Calculated properties

orthorhombic ordered Cd0.5Mg0.5S0.75Se0.25 [Pmm2] was studied in DFT-LDA, where its formation energy per atom equals -1.04 eV per atom.

Within SevenNet-l3i5 (machine-learned potential), TiPtS2Se2 [P3m1] (remark: doubtful: it includes the strain energy of another functional's geometry) is found to have a formation energy per atom of -0.77 eV per atom.

Within GGA-PBE, rutile vanadium dioxide [P42/mnm] (remark: doubtful: it includes the strain energy of another functional's geometry) is found to have a formation energy per atom of -2.44 eV per atom. In the lab, it shows a formation enthalpy of -713 kJ/mol, or -2.46 eV/atom (tetragonal).

Within GGA-PBEsol, M'-yttrium tantalate [P2/c] is found to have a formation energy per atom of -3.34 eV per atom. Measurements on YTaO4 (P2/c) find a formation enthalpy of -2067 kJ/mol (M' monoclinic, powder, 298 K, oxide melt solution calorimetry with literature oxide enthalpies).

Within GGA-PBE, orthorhombic Ti2TaCu6Pt3 [Pmm2] (remark: doubtful: it includes the strain energy of another functional's geometry) is found to have a formation energy per atom of -0.14 eV per atom.

Within r²SCAN, tetragonal HfZrNbN3 [I4mm] (remark: doubtful: it includes the strain energy of another functional's geometry) is found to have a formation energy per atom of -1.73 eV per atom.

tetragonal InLiO [P4/mmm] was studied in DFT-LDA (remark: doubtful: it includes the strain energy of another functional's geometry), where its formation energy per atom equals -1.35 eV per atom.

hexagonal MoReSe4 [P-6m2] was studied in r²SCAN (remark: doubtful: it includes the strain energy of another functional's geometry), where its formation energy per atom equals -0.42 eV per atom.

orthorhombic Pd3Pt3Si2 [Pmmm] was studied in GGA-PBE (remark: doubtful: it includes the strain energy of another functional's geometry), where its formation energy per atom equals -0.37 eV per atom.

Within r²SCAN, orthorhombic Ti3CN2 [Cmcm] is found to have a formation energy per atom of -1.70 eV per atom.

Within r²SCAN, orthorhombic ordered Cd0.5Zn0.5SnO2 [Pmm2] (remark: doubtful: it includes the strain energy of another functional's geometry) is found to have a formation energy per atom of -1.25 eV per atom.

monoclinic Ni2Cu3Al3 [C2/m] was studied in GGA-PBEsol, where its formation energy per atom equals -0.30 eV per atom.

Within GGA-PBE, Na2KS3 [Amm2] is found to have a formation energy per atom of -0.85 eV per atom.

Hg6SSe5 [P3m1] was studied in GGA-PBE, where its formation energy per atom equals -0.18 eV per atom.

Within SevenNet-0 (machine-learned potential), rhombohedral potassium yttrium tetrafluoride [R-3m] is found to have a formation energy per atom of -3.68 eV per atom.

Within GGA-PBEsol, orthorhombic Ba3ZrTi2O9 [Cmm2] is found to have a formation energy per atom of -3.31 eV per atom.

Within PET-OMat-S (machine-learned potential), trigonal ordered In0.5Ga0.5Bi [P3m1] is found to have a formation energy per atom of 0.05 eV per atom.

Within PBE+D3(BJ), monoclinic GaVAs2I2 [Cm] is found to have a formation energy per atom of -0.26 eV per atom.

Within MACE-MPA-0 (machine-learned potential), trigonal ordered NiSe0.25Te0.75 [P-3m1] (ordered, space group P-3m1, 50% unlike pairs) is found to have a formation energy per atom of -0.21 eV per atom.

trigonal ordered Al0.5Ga0.5N [P3m1] was studied in GGA-PBE, where its formation energy per atom equals -0.96 eV per atom.

trigonal FeCo8Ni [P3m1] was studied in GGA-PBEsol, where its formation energy per atom equals 0.02 eV per atom.

Pb2TiSnO6 [P4/mmm] was studied in GGA-PBE (remark: doubtful: it includes the strain energy of another functional's geometry), where its formation energy per atom equals -1.84 eV per atom.

Within SevenNet-l3i5+D3(BJ) (machine-learned potential), baddeleyite-type NbNO is found to have a formation energy per atom of -1.70 eV per atom.

Within DFT-LDA, hexagonal ordered Ta0.5Nb0.5C [P-6m2] is found to have a formation energy per atom of -0.24 eV per atom.